Calculations on CaMg9O10 (Pmmm) with DFT-r2SCAN yield a formation energy from the elements of -2.9 eV atom⁻¹. Calculations on CsTlOF2 (Cmc21) with DFT-HSE06 yield a formation energy from the elements of -1.8 eV atom⁻¹. With DFT-r2SCAN, we obtain for chalcopyrite-type LiPN2 a formation energy from the elements of -1.0 eV atom⁻¹. With r²SCAN+U, we obtain for ThVO3 (Pnma) a formation energy from the elements of -3.3 eV atom⁻¹. With DFT-r2SCAN, we obtain for ZrMo2GaC2 (P63/mmc) a formation energy from the elements of -0.4 eV atom⁻¹. As measured, HgO (montroydite (red, orthorhombic), Pnma) has a formation enthalpy of -90.83 kJ/mol, or -0.4707 eV/atom (298.15 K). Calculations on HgO (Pm-3m) with r²SCAN+rVV10 yield a formation energy from the elements of 0.0 eV atom⁻¹. With DFT-HSE06, we obtain for Tl2AgGaF6 (Fm-3m) a formation energy from the elements of -2.1 eV atom⁻¹. Experimentally, SiC (F-43m) has a formation enthalpy of -73.1 kJ/mol (give or take 0.033, at 298 K). With DFT-PBE, we obtain for SiC (Pbam) a formation energy from the elements of -0.1 eV atom⁻¹. With r²SCAN+U, we obtain for Cs5Co2F12 (R3m) a formation energy from the elements of -2.6 eV atom⁻¹. With DFT-PBE, we obtain for RbBaTaSe4 (P21/m) a formation energy from the elements of -1.3 eV atom⁻¹. Calculations on CsRbO (Pmn21) with DFT-r2SCAN yield a formation energy from the elements of -1.0 eV atom⁻¹. Experimentally, K2PtBr6 (Fm-3m) has a formation enthalpy of -1040 kJ/mol, or -1.198 eV/atom (single crystal, 298 K). Calculations on cubic K2PtBr6 (Fm-3m) with r²SCAN+D3 yield a formation energy from the elements of -1.2 eV atom⁻¹. Calculations on LiLu2NbO6 (R3) with DFT-HSE06 yield a formation energy from the elements of -3.1 eV atom⁻¹. Calculations on Mo2Mn4AlSi (R-3m) with DFT-r2SCAN yield a formation energy from the elements of -0.1 eV atom⁻¹. With DFT-r2SCAN, we obtain for Sr3Ho4O9 (R3) a formation energy from the elements of -3.5 eV atom⁻¹. Calculations on Na2ZnSnS4 (I-4) with DFT-r2SCAN yield a formation energy from the elements of -1.0 eV atom⁻¹.